DFT results

Crystal  Space group  Case  Functional  Remark  Result  experimental value
RbBr₃ (rubidium tribromide)  P6₂22  -  r2SCAN meta-GGA  -  enthalpy of formation -0.93 eV atom⁻¹  RbBr3 (Pnma): formation enthalpy -1.084 eV/atom (298 K)
TiIrSn  F-43m  -  r2SCAN meta-GGA  -  shear elastic modulus 42 GPa; E-modulus 116 GPa  -
FeMoO₄ (ferrous molybdate)  I-4m2  -  r²SCAN+U  -  crystallographic density Dx 2.26 g/cm³; energy relative to competing phases 93 meV atom⁻¹  FeMoO4 (β (MnMoO4 type, monoclinic), C2/m): density 4.368 g/cm³ (X-ray density)
Li2SnSe3  Cc  -  HSE06 hybrid DFT  -  calculated smallest valence-to-conduction band separation at the same k-point 2.21 eV  -
LiBS₂ (lithium metathioborate)  I-42d  -  r2SCAN meta-GGA  -  enthalpy of formation -0.92 eV atom⁻¹  -
Mg(OH)2·H2O  P21  -  r²SCAN+rVV10  -  calculated smallest valence-to-conduction band separation at the same k-point 5.82 eV  -
Li₂CO₃ (dilithium carbonate)  Cmc2₁  -  PBE0  -  calculated smallest valence-to-conduction band separation at the same k-point 8.31 eV; crystallographic density Dx 2.15 g/cm³; energy relative to competing phases 29 meV atom⁻¹  Li2CO3 (C2/c): optical gap 7.5 eV (roughly, between 7.1 and 7.6 eV by the onset's assumed shape, at 295 K, by reflection electron energy loss spectroscopy); Li2CO3 (monoclinic, C2/c): density 2.11 g/cm³
VWB4  P63mc  -  r2SCAN meta-GGA  -  net magnetic moment μ 0.00 μB per atom  -
RbMnCrF₆  F-43m  -  r2SCAN meta-GGA  -  crystallographic density Dx 3.86 g/cm³; energy relative to competing phases 8 meV atom⁻¹; cohesive energy per atom 4.47 eV atom⁻¹  RbMnCrF6 (cubic, Fd-3m): density 3.76 g/cm³ (pycnometry)
RbAuBr₂  I-42m  -  r²SCAN+rVV10  -  net magnetic moment μ 0.00 μB per atom  -
Li₄Y₃Al₇  Immm  -  GGA-PBE  -  net magnetic moment μ 0.00 μB per atom  -
P₂TeO₇  Cc  -  r2SCAN meta-GGA  -  enthalpy of formation -1.89 eV atom⁻¹  P2TeO7 (phase not stated): formation enthalpy -1925.9 kJ/mol (298 K)
PrScO₃ (praseodymium scandium oxide)  Cmcm  permittivity: PBEsol  an optimally tuned hybrid (PBE-based, from PBEsol's permittivity)  4f levels left out  calculated direct–fundamental bandgap difference (optimally tuned hybrid functional) 0.37 eV; tuned fraction of short-range exact exchange 24.4 %; Wannier function spread (tuning orbital) 1.29 Å²  -
NaGaH₃  P-3  -  r2SCAN meta-GGA  -  enthalpy of formation -0.14 eV atom⁻¹  -
CrVO4-type aluminium orthophosphate  -  -  r²SCAN+rVV10  -  shear elastic modulus 106 GPa; E-modulus 255 GPa  AlPO4 (berlinite, P3121): shear modulus 33 GPa (single crystal, 298 K, isotropic average)
BaCoN  Pnma  -  r2SCAN meta-GGA  -  enthalpy of formation -0.53 eV atom⁻¹  -
Fe₄PdF₁₅  C2  -  r²SCAN+U  -  enthalpy of formation -2.39 eV atom⁻¹  -
KV2F5  Imm2  -  r²SCAN+U  -  volume 17.7 Å3/atom  -
K₂HgO₂  I4/mmm  -  DD-r²SCANH with spin-orbit coupling  -  calculated VBM–CBM gap 4.91 eV  -
spinel cobalt ferrite  -  -  r²SCAN+U  -  enthalpy of formation -1.59 eV atom⁻¹  formation enthalpy -1087.4 kJ/mol (298 K)
NaSi₂As₂  C2/m  -  r2SCAN meta-GGA  -  shear elastic modulus 19 GPa; E-modulus 50 GPa  -
Ni2MnTeO6  R3  -  r²SCAN+U  -  largest local moment 4.16 μ_B; μ0M 0.54 T; min(E_non-FM) − EFM -13 meV per magnetic atom  -
YNi2  Fd-3m  -  r2SCAN meta-GGA  -  net magnetic moment μ 0.00 μB per atom  -
Tl₃PO₄ (trithallium phosphate)  Fm-3m  -  r²SCAN+rVV10  -  volume 17.9 Å3/atom  -
Rb₂PdCl₄ (rubidium tetrachloropalladate(II))  P4/mmm  -  GGA-PBE  -  net magnetic moment μ 0.00 μB per atom  -
BaHfSe₃  Pnma  gap: G0W0, wavelength: 589, thickness: 500  G0W0@r²SCAN  -  calculated G0W0 band gap to which the spectrum is shifted 1.44 eV  -
NaBH₄ (sodium tetrahydridoborate)  Cmc2₁  -  GGA-PBE  -  volume 10.7 Å3/atom  -
LaThPSe3  P21/m  -  r²SCAN+rVV10  -  crystallographic density Dx 7.19 g/cm³; energy relative to competing phases 24 meV atom⁻¹; cohesive energy per atom 5.61 eV atom⁻¹  -
BaMn₂AcO₆  Fm-3m  -  r²SCAN+U  -  largest local moment 3.18 μ_B; μ0M 0.66 T; absolute DOS spin polarization at EF 100 %; min(E_non-FM) − EFM 44 meV per magnetic atom  -
RbLuF₄  P-3m1  -  HSE06 hybrid DFT  -  volume 16.8 Å3/atom  -
LuY₂O₄Br  Cmcm  -  PBEsol, Reuss's bound at 300 K  -  Reuss-averaged bulk modulus at 300 K (PBEsol) 112.3 GPa  -
CuCrF₆  R-3  -  r²SCAN+U  -  largest local moment 2.44 μ_B; μ0M 0.65 T  -